Calculated properties

Calculations on zinc-blende ZnTe with r2SCAN yield a conduction-band effective mass of 0.11 m_e. Measurements on ZnTe (F-43m) find an electron mass of 0.13 m_e.
Calculations on NiMo3V4 in P4/mmm with PET-OMat-S (machine-learned potential) yield a bulk modulus of 206 GPa.
Calculations on NbBi2LiO6 in R3 (ordering with R3 symmetry, 40% of pairs unlike) with PBEsol (remark: doubtful: a label or description may not fit the structure that was computed) yield a mass per unit volume of 7.273 g/cm3, a mean nearest-neighbour distance of 2.073 Å, an a-axis lattice constant of 5.770 Å and a unit-cell parameter c of 29.16 Å.
With r2SCAN, we obtain for ordered ZnS0.25Se0.25Te0.5 in C2/m an average distance from the Zn site to its 6 nearest neighbors of 2.742 Å.
Calculations on Cr2La2CSi2 in I4/mmm (pressurized to 4 GPa) with r2SCAN yield an a-axis lattice constant of 3.981 Å, a unit-cell parameter c of 15.45 Å, a mass per unit volume of 6.103 g/cm3, a mean nearest-neighbour distance of 2.283 Å, a shortest La–X distance (X in the first shell) of 2.537 Å and a longest La–neighbour distance in the first coordination sphere of 2.537 Å.
With HSE06, we obtain for FeSi in Pm-3m (remark: doubtful: it includes the strain energy of another functional's geometry) an E_form of 0.01 eV per atom. As measured, FeSi (P213) has a formation enthalpy of -80.4 kJ/mol (298 K).
With PET-OMAD-S (machine-learned potential), we obtain for NiHfGe2 in Pmn2_1 (-3% (100) biaxial strain) an E_strained − E_unstrained of 13.34 meV/atom and a mean in-plane stress σ_∥ (positive = tensile) of -4.867 GPa.
With HSE06, we obtain for ordered CaAl1.5Ga2.5 in Amm2 (+3% (010) biaxial strain) a theoretical energy gap of 0.00 eV.
With HSE06, we obtain for CrHf5N6 in C2/m (remark: not the ground state) a net magnetic moment μ of 0.23 μB/atom.
With TASK, we obtain for IrRb4S4 in C2/m (remark: not the ground state) a net magnetic moment μ of 0.33 μB/atom.
Calculations on Sn4CuCo2Ni in C2/m with HISS yield a density of states within about 0.2 eV of the Fermi energy of 0.351 states/eV per atom.
With PBEsol, we obtain for Al3Cu2Ru in P-3m1 a lowest optical-branch frequency at the BZ center (negative for an imaginary mode) of 120.7 cm-1.
With PBEsol, we obtain for BiZnSrSb in I4/mmm a C44 of 21.48 GPa, an isotropic Poisson ratio (VRH) of 0.269, a v_L (polycrystal) of 3.086 km s⁻¹, a polycrystalline transverse sound velocity of 1.736 km s⁻¹ and a Debye characteristic temperature from elastic data of 190.2 K.
Calculations on Mn3Pt in P-4m2 (+3% biaxial strain in the (100) plane) with MS-B86bl yield a net magnetic moment μ of 0.00 μB/atom.
With PBEsol+SOC, we obtain for lithium hexafluoromolybdate(IV) in P312 a density of states within about 0.2 eV of the Fermi energy of 0.829 states/eV per atom, a largest single-site spin moment (m_max) of 1.674 μ_B and a maximum magnitude of the site-projected orbital moment of 0.258 μ_B.
With MS-B86bl, we obtain for Co3Cu in Pmmn a density of states within about 0.4 eV of the Fermi energy of 0.731 states/eV per atom, a spin polarisation near the Fermi level of -59.96 % and a largest single-site spin moment (m_max) of 1.808 μ_B.
With r2SCAN+D3(BJ), we obtain for Bi3Se3O2 in I4/mmm an E_form of -0.80 eV per atom.
With PBEsol, we obtain for Ru in Fm-3m (+0.5% biaxial strain in the (111) plane) a mean atomic volume of 13.5 Å³ per atom. In the lab, unstrained Ru (P63/mmc) shows a volume of 13.57 Å³/atom (diffraction).
With PBEsol, we obtain for Ga2Nb4BC in P-3m1 a theoretical energy gap of 0.00 eV.
Calculations on AuAlOSe in P4/nmm with LDA+U yield a density of states within about 0.2 eV of the Fermi energy of 0.239 states/eV per atom.
With HSE06, we obtain for ordered InP0.5Sb0.5 in Pmc2_1 a mass per unit volume of 5.286 g/cm3, a mean nearest-neighbour distance of 2.630 Å, an a-axis lattice constant of 4.382 Å, a lattice constant b of 7.607 Å, a unit-cell parameter c of 7.208 Å and an average distance from the In site to its 4 nearest neighbors of 2.696 Å.
Calculations on Sn2CaPbO6 in P4/mmm with SCAN+rVV10 yield a mean atomic volume of 13.2 Å³ per atom.
Calculations on CaBe2Ge2-type Ir2YSi2 (+2.4% [001] uniaxial strain) with revTPSS yield a density of states within about 0.2 eV of the Fermi energy of 0.539 states/eV per atom.
Calculations on Ag6Ta7 in R-3m with r2SCAN yield a density of states within about 0.4 eV of the Fermi energy of 0.780 states/eV per atom.